DFT results

Experimentally, AlSb (zincblende, F-43m) has a smallest direct gap of 2.2 eV (300 K). We ran GW (G0W0@PBE) on wurtzite aluminum antimonide (P6_3mc, No. 186) and found that its computed Eg (direct) is 1.779 eV.
When As1 Ba1 Ca1 O6 Y1 (F-43m, No. 216) is calculated with HSE06@PBE, the computed Eg (direct) is 5.168 eV.
We ran DFT-PBEsol on ordered Sn0.75Si0.25O2 (P2, No. 3) and found that its computed Eg (direct) is 1.655 eV.
When Al2 Ga4 P3 Sb3 (P-4m2, No. 115) (+2.4% axial strain in the [110] direction) is calculated with HSE06@PBE, the computed Eg (direct) is 0.774 eV.
We ran GLLB-SC on Bi2 Ge2 Te5 (Cm, No. 8) and found that its computed Eg (direct) is 0.780 eV.
We ran DFT-PBEsol on ordered Ge0.25Si0.75O2 (C2, No. 5) (under biaxial strain of -2.4% in the (100) plane) and found that its computed Eg (direct) is 4.761 eV.
When fluoroperovskite cesium calcium fluoride is calculated with HSE06@PBE, the computed Eg (direct) is 9.405 eV.
In experiments on PbCu2O2 (C2/c), the band gap is 1.7 eV (powder, optical measurement). When PbCu2O2 (I41/amd) is calculated with revPBE, the computed Eg (direct) is 1.042 eV.
We ran PBE+D3(BJ) on In2GaAl2P5 (indium gallium aluminum phosphide) (Cm, No. 8) (-3% (010) biaxial strain, out-of-plane dimension fixed) and found that its computed Eg (direct) is 1.835 eV.
When a sheet of Mo2S3Se is calculated with MS2, the computed Eg (direct) is 1.584 eV.
When ordered Sc0.5In0.5N (R-3m, No. 166) (under biaxial strain of -1% in the (0001) plane) is calculated with hybrid DFT (HSE06), the computed Eg (direct) is 2.645 eV.
In the lab, LaNbO4 (C2/c) shows an optical gap of 4.35 eV (from a fit that allows for excitons, at an unstated temperature, by diffuse reflectance, on a powder). When fergusonite lanthanum niobate (C2/c, No. 15) (under biaxial strain of +3% in the (001) plane) is calculated with HSE06@PBE, the computed Eg (direct) is 6.048 eV.
Measurements on S1 Se5 Sn3 (alloy, P-3m1) find an optical gap of 1.41 eV (300 K, piezoreflectance). When S1 Se5 Sn3 (P3m1, No. 156) is calculated with HSE06@PBE, the computed Eg (direct) is 1.414 eV.
We ran hybrid DFT (HSE06) on Hf2Zr2TiO10 (hafnium zirconium titanium oxide) (R-3m, No. 166) and found that its computed Eg (direct) is 3.718 eV.
When Br6 Cs3 P1 (Fm-3m, No. 225) is calculated with DFT-PBE, the computed Eg (direct) is 2.571 eV.
Measurements on PbSnO3 (Fd-3m) find a band gap of 2.8 eV (powder, UV-vis diffuse reflectance). We ran GW (G0W0@PBEsol) on lead metastannate (P4mm, No. 99) and found that its computed Eg (direct) is 3.592 eV.
When Cl2 Li5 N1 (R-3m, No. 166) (+1.5% axial strain in the [1-100] direction) is calculated with DFT (r2SCAN), the computed Eg (direct) is 2.633 eV.
In experiments on unstrained BaSiN2 (Cmce), the optical gap is 4.1 eV (roughly, at an unstated temperature). When BaSiN2 (R3m) (on the lattice of PbSiN2) is calculated with HSE06@PBE, the computed Eg (direct) is 1.613 eV.
We ran DFT-PBEsol on AlVSe4 (aluminum vanadium selenide) (I-4, No. 82) (under biaxial strain of +2.4% in the (001) plane) and found that its computed Eg (direct) is 0.770 eV.
Measurements on GaSe (R3m) find a band gap of 2.01 eV (295 K, photoluminescence peak). When γ-GaSe (R3m) is calculated with HSEsol (remark: doubtful: the step to a band edge, which was taken from another method's bands, may not hold here), the computed Eg (direct) is 1.446 eV.
When F2 Rb4 Se2 Sr1 (P4/mmm, No. 123) is calculated with r²SCAN+rVV10, the computed Eg (direct) is 1.459 eV.
Experimentally, GaP0.5As0.5 (alloy, F-43m) has a smallest direct gap of 2.04 eV (polycrystal, 1e+17 carriers per cm³, 300 K, electroreflectance). We ran r²SCANh on ordered GaP0.5As0.5 (P3m1, No. 156) and found that its computed Eg (direct) is 1.623 eV.
We ran r²SCAN+rVV10 on ZrCl4 (P2/c) (+2.4% uniaxial strain along [100]) and found that its computed Eg (direct) is 3.968 eV.
When SrMg2Sb2 (strontium magnesium antimonide) (P-3m1, No. 164) is calculated with PBE+D3(BJ), the computed Eg (direct) is 1.502 eV.